Simulation summary

When Ag2ZnSiS4 [Pc] (+1.5% uniaxial strain along [001], other dimensions held) is calculated with B3PW91, the theoretical direct band gap is 3.324 eV. In the lab, unstrained Ag2ZnSiS4 (Pc) shows an optical gap of 3.28 eV.

When Zr2PtS6 [#162] ((0001) biaxial strain, ε_∥ = +2%, ε_⊥ = 0) is calculated with M06-2X, the theoretical direct band gap is 4.467 eV and the median ħω of optical transitions is 7.778 eV.

When Cu2O [#74] is calculated with mBEEF (remark: doubtful: the gap is so narrow that the bands may be crossed or inverted), the theoretical direct band gap is 0.335 eV. In experiments on Cu2O (cuprite, Pn-3m), the band gap is 2.2 eV.

We ran DFT (LDA) on chalcopyrite CuAlSe2 and found that its theoretical direct band gap is 1.190 eV. When it is measured, the band gap is 2.72 eV (298 K, direct).

When Sr5Bi2OTe [#123] (in the Sr5Bi2OSe lattice) is calculated with DFT-r2SCAN, the theoretical direct band gap is 1.119 eV.

When Pb2MgSe3 [#71] ((001)-plane biaxial strain: +3%) is calculated with DFT-HSE06, the theoretical direct band gap is 1.585 eV, the hole effective mass m_h* harmonically averaged over directions is 0.218 m_e, the strain energy is 14.17 meV atom⁻¹ and the mean in-plane stress σ_∥ (positive = tensile) is 2.772 GPa.

When Hf4TiSSe9 [Cm] is calculated with B3PW91, the theoretical direct band gap is 1.326 eV.

When Zn6TiO8 [#225] is calculated with mBJ, the theoretical direct band gap is 3.491 eV.

We ran DFT-r2SCAN on SiO2 [#141] and found that its theoretical direct band gap is 7.942 eV. Experimentally, SiO2 (P42/mnm) has an optical gap of 8.75 eV (single crystal, 290 K, optical absorption threshold).

We ran rVV10 on C26H16Te2 [#14] and found that its theoretical direct band gap is 1.859 eV.

When PbAg2GeO4 [#23] (under 16 GPa) is calculated with DFT-HSE06 (remark: doubtful), the theoretical direct band gap is 2.681 eV and the hole effective mass m_h* harmonically averaged over directions is 0.782 m_e.

We ran HSEsol on scheelite-type PbWO4 [#88] (-0.5% [001] uniaxial strain) and found that its theoretical direct band gap is 4.542 eV. In experiments on unstrained PbWO4 (I41/a), the band gap is 4.7 eV (thermoluminescence and photocurrent).

We ran AM05 on BaRhO6Cl [#149] and found that its theoretical direct band gap is 1.062 eV.

When Cs2Mg2KTlTe4 [#8] ([100], [010] shear strain component = +4.5%) is calculated with DFT-HSE06, the theoretical direct band gap is 2.534 eV, the hole effective mass m_h* harmonically averaged over directions is 0.733 m_e, the strain energy is 3.129 meV atom⁻¹ and the shearing stress is 0.517 GPa.

When Pb3CdS2Se2 [R3m] (-2.25% biaxial strain in the (11-20) plane, other dimensions held) is calculated with GW (G0W0 from r2SCAN), the theoretical direct band gap is 0.909 eV.

When BiBr3 [R-3] is calculated with HSE12, the theoretical direct band gap is 3.915 eV.